Within PET-MAD-S 1.6 (machine-learned potential), the (100) surface of ZrPtSi2 (Pmn21) (4.1 Å thick film) is found to have a surface energy γ of 1.41 J m-2.

Within DFT (PBEsol), the (110) surface of W4Ag (I4/mmm) (4.6 Å thick film) is found to have an electron work function of 4.88 eV.

ordered KBr0.75Cl0.25 (Pm-3m) was studied in r2SCAN meta-GGA, where its average high-frequency dielectric constant equals 2.394, its n∞ (orientational average) equals 1.547 and its signed birefringence (nε − nω) equals 0.000.

Neutral V_Lu in LuScSbBi (R3m) (28-atom supercell, elemental reference states) was studied in SevenNet-l3i5 (machine-learned potential), where its formation energy equals 2.68 eV.

A neutral N vacancy (site 1 of 6) in HfZr2N3 (Cm) (36-atom cell, from the pure elements) was studied in r2SCAN meta-GGA, where its formation energy equals 3.69 eV.

Within DFT-LDA, a sheet of 2H-WS2 (P63/mmc) (4 layers) is found to have an ionisation energy of 5.19 eV. As measured, WS2 (R3m) has an ionisation energy of 5.74 eV (film, 1 layer).

Within DFT (PBE), Be_Ga (next to 3 As and 1 P) in Ga3PAs2 (P3m1) (site fraction 1/12) is found to have an a-axis lattice constant of 3.963 Å, a cell parameter along the c axis of 9.759 Å, an average nearest-neighbor distance at the 4-coordinate dopant site of 2.263 Å and a change in cell volume per atom of -2.683 %.

ZrTiO4 (Pmmm) was studied in DFT (PBE), where its theoretical energy band gap equals 1.89 eV. Experiment gives ZrTiO4 (alloy, Pbcn) a band gap of 3.65 eV (diffuse reflectance at room temperature).

CaMgHf2P4 (P4/mmm) was studied in r2SCAN meta-GGA, where its a-axis lattice constant equals 5.382 Å and its cell parameter along the c axis equals 5.334 Å.

Sb_Fe in a sheet of FeGa2S4 (site fraction 1/4) was studied in DFT (PBEsol), where its a-axis lattice constant equals 3.670 Å, its out-of-plane distance between the outermost atoms equals 9.236 Å, its average nearest-neighbor distance at the 6-coordinate dopant site equals 2.641 Å and its per-atom area change ΔA/A0 equals 3.790 %.

Neutral N_i in Ti3Ag (P63/mmc) (24-atom host supercell) was studied in DFT (PBEsol), where its maximum host-atom displacement Δr_max equals 0.044 Å.

Within HSEsol, the (11-20) surface of hexagonal InN (9.0 Å thick film) is found to have a theoretical energy band gap of 1.09 eV. Experiment gives bulk InN (P63mc) a band gap of 0.68 eV (300 K, direct).

Within WC, the (101) surface of L10 CoPt (P4/mmm) (10.9 Å film) (remark: doubtful: it includes the strain energy of another functional's geometry) is found to have a surface energy γ of 2.04 J m-2.

TlIn3SbBi3 (Amm2) was studied in DFT (PBE), where its a-axis lattice constant equals 4.967 Å, its length of lattice vector b equals 10.01 Å and its cell parameter along the c axis equals 9.954 Å.

CoAl3 (P4/mmm) was studied in SCAN, where its density of states within about 0.4 eV of the Fermi energy equals 0.422 states/eV per atom.

Within DFT (PBE), neutral V_Si (site 1 of 11) in GeSi11 (Cm) (36-atom host supercell) is found to have an avg. 1NN radial relaxation around the defect (+ outward, − inward) of -0.113 Å and a maximum host-atom displacement Δr_max of 0.249 Å.

Within vdW-DF-C09, neutral V_Sb (site 3 of 3) in BiSb3SeTe5 (Cm) (30-atom host supercell) (remark: doubtful) is found to have a total spin magnetic moment of the cell of 0.000 μ_B and a maximum spin magnetic moment on a single atom of 0.000 μ_B.

The (110) surface of TiVSi4 (F222) (4.0 Å thick film) was studied in DFT (PBEsol), where its surface energy γ equals 2.09 J m-2.

Within revTPSS, K substituting for Ba in cubic BaSnO3 (Pm-3m) (25% K) (remark: doubtful: the moment doesn't fit the electron count, so bands are partly filled on this k-mesh) is found to have a total spin magnetic moment of the cell of 0.632 μ_B and a maximum spin magnetic moment on a single atom of 0.046 μ_B.

Within r2SCAN meta-GGA, B3As2Sb (P3m1) is found to have an E_f of 0.10 eV per atom.

Within DFT (PBE), the (100) surface of PdNiAlBi (Pmn21) (6.3 Å thick film) is found to have a surface energy γ of 0.90 J m-2.

Within MACE-MPA-0+D3(BJ) (machine-learned potential), InGa3O6 (R3) is found to have an E_mix (ref. In2O3 and Ga2O3, both R-3c) of 20.80 meV atom⁻¹.

Within DFT (PBEsol), B_Si (site 3 of 7) in 21R-SiC (R3m) (4.76% B doping) is found to have an a-axis lattice constant of 3.063 Å, a cell parameter along the c axis of 52.55 Å, an average nearest-neighbor distance at the 4-coordinate dopant site of 1.742 Å and a change in cell volume per atom of -1.585 %.

Within DFT (PBEsol), the (100) surface of RuO2 (P42/mnm) (4.5 Å thick film) is found to have a surface energy γ of 1.70 J m-2.

FeCo2Ni2Pd3 (Pm) was studied in DFT (PBEsol), where its total magnetic moment per atom equals 1.08 Bohr magnetons per atom.

The (100) surface of YSc4N5 (C2/m) (18.6 Å film) was studied in DFT (PBE) (remark: doubtful: it includes the strain energy of another functional's geometry), where its surface energy γ equals 3.01 J m-2.

Within SevenNet-0 (machine-learned potential), ZrSiO4 (I-4m2) is found to have a volume of 11.9 Å^3/atom. In the lab, ZrSiO4 (I41/amd) shows a volume of 10.94 Å³/atom (diffraction).

Within r2SCAN meta-GGA, VFe2Co (P4/mmm) (remark: doubtful) is found to have a density of states within about 0.2 eV of the Fermi energy of 0.668 states/eV per atom, an average electron speed at the Fermi level of 3.331 10⁵ m/s, a spin polarisation of the electronic states near the Fermi level of -18.38 % and a maximum spin magnetic moment on a single atom of 2.571 μ_B.

Within DFT (PBEsol), neutral Ta_Cr in TaMo2CrN4 (P3m1) (32-atom host supercell) (remark: doubtful: a missing or small moment may come from starting with too little spin, or none) is found to have a density of states within about 0.4 eV of the Fermi energy of 0.368 states/eV per atom.

Within DFT (PBEsol), Ca2ZrTiO6 (I4/m) (remark: doubtful) is found to have a conduction-band effective mass of 0.90 m₀.

Within DFT (PBE), the (110) surface of VRuSi (F-43m) (4.0 Å thick film) (remark: doubtful: it includes the strain energy of another functional's geometry) is found to have a surface energy γ of 1.97 J m-2.

Within PBE+D3(BJ), the (010) surface of Sb2Te3 (Immm) (12.5 Å thick film) (remark: doubtful) is found to have a density of states within about 0.2 eV of the Fermi energy of 0.564 states/eV per atom.